DFT-HSE06 predicts that MoO3 (Cmcm, no. 63) (-2% uniaxial strain along [100]) has a theoretical Eg (direct) of 1.978 eV. In the lab, MoO3 (orthorhombic alpha-MoO3, Pnma) shows a smallest direct gap of 3.2 eV (nanostructure, diffuse reflectance spectroscopy).
DFT-HSE06 gives B3Ga2N5 (Cm, no. 8) (+1.5% biaxial strain in the (010) plane) a cell parameter a of 9.293 angstrom, a b of 2.751 angstrom, a c lattice constant of 7.028 angstrom, a mass per unit volume of 5.049 g cm⁻³, a mean distance to the closest neighbouring atom of 1.650 angstrom and a shortest center-to-vertex distance in the N coordination polyhedron of 1.560 angstrom.
PBEsol+U predicts that B3C2Gd2 (Cmmm, no. 65) has a net spin moment of 2.05 μB per atom.
r2SCAN+SOC gives Pt2CoPdNi4Si4 (Amm2) an electronic DOS in a window of about ±0.4 eV centered on the Fermi energy of 0.339 states/eV per atom.